Calculations on Mg3In2S6 (P-3m1) with r2SCAN yield a magnetic moment of 0.00 μB/atom.

Calculations on Au on Al's site in Ca11Al14O32 (C2) with the study of a defect in DD-RSH-CAM (with r2SCAN's lattice and size correction) yield a defect's donor level by DD-RSH-CAM, below the conduction-band bottom of 4.61 eV, a defect's acceptor level by DD-RSH-CAM, above the valence-band top of 5.15 eV and a defect's deepest level by DD-RSH-CAM, from the nearer band edge of 2.87 eV.

With r2SCAN+rVV10, we obtain for Sr2Ta2O7 (Cmc21) a shear modulus of 74 GPa and a Young's modulus of 184 GPa.

Calculations on K2Zn3S4 (Ibam) with r2SCAN yield a magnetic moment of 0.00 μB/atom.

Calculations on the CaMgGe3O8(0001) surface (R-3m) with r2SCAN yield a surface energy of 0.87 J/m2.

Calculations on WSb2O6 (Fmm2) with HSE06 yield a theoretical least direct gap of 3.27 eV and a theoretical band gap with spin-orbit coupling of 2.94 eV. In the lab, WSb2O6 (P-1) shows a band gap of 2.42 eV (nanostructure, UV-vis absorption edge of a suspension) and a band gap of 2.38 eV (nanostructure, UV-vis absorption edge of a suspension).

Calculations on the Li2AgIn2(0001) surface (R-3m) with r2SCAN yield a work function of 2.76 eV.

With r2SCAN+rVV10, we obtain for Cd5In2Se8 (I-4m2) a shear modulus of 15 GPa and a Young's modulus of 41 GPa.

Calculations on the Ni7Si(110) surface (Fm-3m) with r2SCAN yield a surface energy of 2.44 J/m2.

With r2SCAN, we obtain for Tb3Pt4Si4 (Immm) a shear modulus of 41 GPa and a Young's modulus of 112 GPa.

With r2SCAN, we obtain for PtAg5 (C2/m) a formation energy of -0.02 eV/atom.

With r2SCAN+rVV10, we obtain for Sc3Se (Cmcm) a shear modulus of 50 GPa and a Young's modulus of 122 GPa.

With r2SCAN, we obtain for the CuAu31S16(11-20) surface (R-3m) (remark: perhaps lowered by a distortion) a surface energy of 0.52 J/m2.

Calculations on La2Rh4Ga3 (Cmce) with r2SCAN yield a density of 9.13 g/cm³, an energy above competing phases of 15 meV/atom, a cohesive energy of 5.10 eV/atom and a states at Fermi level of 0.40 per eV per atom.

Calculations on the YAsP4(10-1) surface (P21/m) with the study of adsorption in HSE06+D4 (starting from r2SCAN+rVV10's structures) yield an adsorption energy of S by HSE06+D4 of -0.48 eV.

With r2SCAN, we obtain for Co2FePb (Fm-3m) a bulk modulus of 161 GPa.